Computed values

Formula; Space group; Case; expt.; Method; Remark; Result
Al5As4Sb; I-4, #82; -; -; r2SCAN; -; formation energy from the elements -0.55 eV per atom
In2AlPSb2; Cm, #8; -; -; PET-OMat-S (machine-learned potential); -; lowest optical phonon frequency at Γ (imaginary shown as negative) 50.55 cm^-1
HfPtNiCu; Pmmm; -; -; PBEsol; -; "Poisson's ratio from the Hill-averaged bulk and shear moduli 0.365; longitudinal sound speed in the polycrystalline material 4.362 km s⁻¹; polycrystalline transverse sound velocity 2.012 km s⁻¹; Debye temperature from elastic constants 279.1 K"
CsRbK2OI2; I4mm, #107; -; -; r2SCAN+D3(BJ); doubtful; hole effective mass m_h* harmonically averaged over directions 1.977 m_e
Zn3Cd2In2S8; F222; -1.2% biaxial strain in the (001) plane; -; HSEsol; -; lowest optical phonon frequency at Γ (imaginary shown as negative) 41.99 cm^-1
TiFeNiAl; F-43m, #216; under biaxial strain of +4.5% in the (001) plane; -; r2SCAN; without LO-TO splitting; highest phonon wavenumber at q = 0 (without LO–TO splitting) 360 cm^-1
Ba2MgSe2Cl2; I4/mmm, #139; in the unit cell of Ba2MgS2Cl2; -; PBEsol; -; computed electronic band gap 1.80 eV
Al4NAs3; Amm2, #38; under biaxial strain of +1.5% in the (001) plane; -; optB86b-vdW; doubtful: the average over energy may be far from the value at the Fermi level itself, and can even change the other way; electronic density of states near the Fermi level (within about 0.2 eV) 0.111 states/eV per atom
GeS2; P3121, #152; under biaxial strain of +0.75% in the (0001) plane; unstrained GeS2 (I-42d): volume 22.88 Å³/atom (diffraction); r2SCAN; -; volume 23.7 A^3/atom
Ir2InGa; P4/mmm, #123; -; -; PBEsol; -; "C13 182.0 GPa; C33 287.5 GPa; C44 80.90 GPa; intraband plasma frequency ω_p (isotropic average) 6.166 eV; bare in-plane plasma frequency ω_p,ab 5.788 eV; free-carrier plasma energy in the c direction 6.860 eV"
TaV5Pd4; Cmmm; -; -; r2SCAN+SOC; -; volume 14.4 A^3/atom
Cd2Zn2SSe3; Amm2; -; -; PET-MAD-S 1.6 (machine-learned potential); -; bulk modulus 57 GPa
YCuTe2; P3m1; -; -; PET-OMAD-S (machine-learned potential); -; lowest optical phonon frequency at Γ (imaginary shown as negative) 70.74 cm^-1
CaBiAsO6; P312, #149; under biaxial strain of -1% in the (11-20) plane; -; r2SCAN; -; "strain energy per atom 1.420 meV atom⁻¹; direction-averaged in-plane stress σ_ip (positive for tension) -1.755 GPa"
MgZn3O4; I-42m; +1% uniaxial strain along [100], other dimensions held; MgZn3O4 (alloy, P63mc): band gap 3.83 eV (film, optical absorption); HSE06; -; computed electronic band gap 3.02 eV
Nb2FeMn; Fm-3m; -; -; HSEsol; doubtful; "isotropic shear modulus μ (Hill approximation) 55.35 GPa; E_Hill 144.6 GPa; C11 199.6 GPa; C12 86.32 GPa; C44 54.51 GPa; Poisson's ratio from the Hill-averaged bulk and shear moduli 0.306"
AuS2Cl; C2221; -; -; r2SCAN+rVV10; doubtful: it includes the strain energy of another functional's geometry; formation energy from the elements -0.26 eV per atom
CsPdO6Br; P312, #149; in the unit cell of CsPdO6I; -; HSE06; -; computed E_g (direct) 2.868 eV
Zr2AgAl; P4/mmm, #123; ε_[110] = +1.5%, uniaxial; -; r2SCAN+SOC; -; volume 19.5 A^3/atom
IrCu3; Pmm2, #25; -; -; r2SCAN; -; "electronic density of states near the Fermi level (within about 0.2 eV) 0.646 states/eV per atom; intraband plasma frequency ω_p (isotropic average) 5.706 eV; (ρλ)_avg over directions 7.951 10⁻¹⁶ Ω m²"
Na2PdH6; Fm-3m, #225; uniaxial [001] strain of +3%, laterally clamped; -; HSE06+BSE; -; "binding energy E_bind of the lowest momentum-direct exciton 0.808 eV; lowest bright exciton energy 4.178 eV; 589 nm refractive index with excitonic contributions included 2.174"
MgAg2SnSSe3; Cm, #8; -; -; r2SCAN; -; hole effective mass m_h* harmonically averaged over directions 0.302 m_e
RbScGeBr6; P312, #149; -; -; r2SCAN; doubtful; electron effective mass 9.23 m_e
GePdNi2Si2; P4mm, #99; -; -; MACE-MPA-0 (machine-learned potential); -; "C44 17.67 GPa; Poisson's ratio from the Hill-averaged bulk and shear moduli 0.397; longitudinal sound speed in the polycrystalline material 4.838 km s⁻¹; polycrystalline transverse sound velocity 1.998 km s⁻¹; Debye temperature from elastic constants 282.4 K"